In2ZnHfN4 (space group Pm, #6) | DFT (PBEsol) (remark: without LO-TO splitting) | highest Γ-point phonon frequency: 666 cm^-1
LaZrN2 (space group R-3m, #166) | DFT (PBEsol) (remark: without LO-TO splitting) | highest Γ-point phonon frequency: 535 cm^-1
MgHg2BeTe4 (space group P-4m2, #115) | PET-OMat-S (machine-learned potential) (remark: without LO-TO splitting) | highest Γ-point phonon frequency: 410 cm^-1
K2SnNbO6 (space group Fm-3m, #225) | DFT (r2SCAN) (remark: without LO-TO splitting) | highest Γ-point phonon frequency: 833 cm^-1
In3AlN2SbP (space group Cm) | DFT (PBEsol) (remark: without LO-TO splitting) | highest Γ-point phonon frequency: 648 cm^-1
zinc-blende HgTe, +1% [111] uniaxial strain | DFT (r2SCAN) (remark: without LO-TO splitting) | highest Γ-point phonon frequency: 100 cm^-1 [expt.: HgTe (zinc blende, F-43m): highest zone-centre phonon 116 cm⁻¹ (film, 1.5 K, resonant Raman scattering)]
HfTiMoPd (space group F-43m, #216) | hybrid DFT (HSE06) (remark: without LO-TO splitting) | highest Γ-point phonon frequency: 232 cm^-1
K2BaMo2O8 (space group R-3m) | DFT (PBEsol) (remark: without LO-TO splitting) | highest Γ-point phonon frequency: 907 cm^-1
IrRhHgGa (space group F-43m, #216) | hybrid DFT (HSE06) (remark: without LO-TO splitting) | highest Γ-point phonon frequency: 181 cm^-1
TaAs (space group I41md, #109) | DFT (LDA) (remark: without LO-TO splitting) | highest Γ-point phonon frequency: 262 cm^-1 [expt.: highest zone-centre phonon 261 cm⁻¹ (at room temperature, by polarised Raman scattering, on a single crystal)]
zinc-blende Si0.5Ge0.5 (space group F-43m, #216) | DFT (PBEsol) (remark: without LO-TO splitting) | highest Γ-point phonon frequency: 407 cm^-1 [expt.: Si0.5Ge0.5 (diamond-type random alloy, Fd-3m): highest zone-centre phonon 490 cm⁻¹ (film, 300 K, Raman scattering)]
CsCuCdSe2 (space group Cmme, #67) | PET-OMat-S (machine-learned potential) (remark: without LO-TO splitting) | highest Γ-point phonon frequency: 297 cm^-1
ZrPd2Ag (space group I4/mmm) | EAM (force field) (remark: without LO-TO splitting) | highest Γ-point phonon frequency: 209 cm^-1
h-MgO (space group P63/mmc, #194), at 4 gigapascals | DFT (r2SCAN) (remark: without LO-TO splitting) | highest Γ-point phonon frequency: 581 cm^-1 [expt.: MgO (rocksalt, Fm-3m) at ambient pressure: highest zone-centre phonon 401 cm⁻¹ (powder, IR absorption)]
Co4Zn (space group I4/m, #87), at 8 gigapascals | DFT (PBEsol) (remark: without LO-TO splitting) | highest Γ-point phonon frequency: 293 cm^-1
ordered Ge0.5Si1.5C3 (space group Cm, #8) | GFN1-xTB (tight binding) (remark: doubtful: it relaxed to a cell whose proportions differ from the given one's by over 8%; without LO-TO splitting) | highest Γ-point phonon frequency: 1110 cm^-1
Zr3S2Se4 (space group P-3m1), -2% biaxial strain in the (0001) plane | rVV10 (remark: without LO-TO splitting) | highest Γ-point phonon frequency: 321 cm^-1
ordered Cs0.25K0.25Rb0.5MgP (space group I4mm, #107), +2% equibiaxial strain in (100), other strain components zero | DFT (PBEsol) (remark: without LO-TO splitting) | highest Γ-point phonon frequency: 326 cm^-1
Ba2Sr2InGa3Al4 (space group I4mm), +4.5% shear strain between [110] and [001] | MACE-MPA-0 (machine-learned potential) (remark: without LO-TO splitting) | highest Γ-point phonon frequency: 226 cm^-1
CH4 (space group I-43m, #217), at 2 gigapascals | r2SCAN+D3(BJ) (remark: without LO-TO splitting) | highest Γ-point phonon frequency: 3181 cm^-1
kotulskite (PdTe) (space group P63/mmc, #194), +2.4% [1-100] uniaxial strain | DFT (r2SCAN) (remark: without LO-TO splitting) | highest Γ-point phonon frequency: 170 cm^-1
Cr3Al (space group Pm-3n, #223) | DFT (r2SCAN) (remark: without LO-TO splitting) | highest Γ-point phonon frequency: 428 cm^-1
Ti3MoIr2 (space group Cmmm), -0.5% biaxial strain in the (001) plane | DFT (PBEsol) (remark: without LO-TO splitting) | highest Γ-point phonon frequency: 299 cm^-1
Zr4PtCu (space group I422, #97) | DFT (r2SCAN) (remark: without LO-TO splitting) | highest Γ-point phonon frequency: 227 cm^-1